DFT results

RuCo2PdSi8 (#123) / MACE-MPA-0 (machine-learned potential) / formation energy from the elements: -0.4 eV/atom
MgGe2SnO5 (#156) / r2SCAN+rVV10 (remark: doubtful: it includes the strain energy of another functional's geometry) / formation energy from the elements: -1.5 eV/atom
TiSnO4 (#166) / DFT (PBEsol) / formation energy from the elements: -2.2 eV/atom
Rb3RuF6 (#139) / DFT (PBEsol) / formation energy from the elements: -2.3 eV/atom
Al3B5N8 (#25) / optB88-vdW (remark: doubtful: it includes the strain energy of another functional's geometry) / formation energy from the elements: -1.0 eV/atom
LuFe4B (#191) / DFT (PBE) / formation energy from the elements: -0.3 eV/atom
NbSnSe4, nanosheet / PET-MAD-S 1.6 (machine-learned potential) / formation energy from the elements: -0.6 eV/atom
B2 ZnAu / AM05 / formation energy from the elements: -0.2 eV/atom; vs expt.: formation enthalpy -0.239 eV/atom (298 K)
SrLa2SnO6 (#155) / LAK (remark: doubtful: it includes the strain energy of another functional's geometry) / formation energy from the elements: -2.8 eV/atom
LaTe2 (P63/mmc) / r2SCAN+D3(BJ) / formation energy from the elements: -1.2 eV/atom
Hf2ZrNbO8 (#160) / MACE-MPA-0 (machine-learned potential) / formation energy from the elements: -3.3 eV/atom
CoPtGeSi (#31) / LAK (remark: doubtful: it includes the strain energy of another functional's geometry) / formation energy from the elements: -0.3 eV/atom
Sc5YN6 (#12) / AM05 (remark: doubtful: it includes the strain energy of another functional's geometry) / formation energy from the elements: -1.9 eV/atom
tetragonal CuZr2 / MACE-MPA-0 (machine-learned potential) / formation energy from the elements: -0.1 eV/atom; vs expt.: formation enthalpy -33 kJ/mol (by calorimetry)
GeSiO4 (#173) / rSCAN (remark: doubtful: it includes the strain energy of another functional's geometry) / formation energy from the elements: -2.4 eV/atom
SiGe (#194) / r2SCAN meta-GGA / formation energy from the elements: 0.5 eV/atom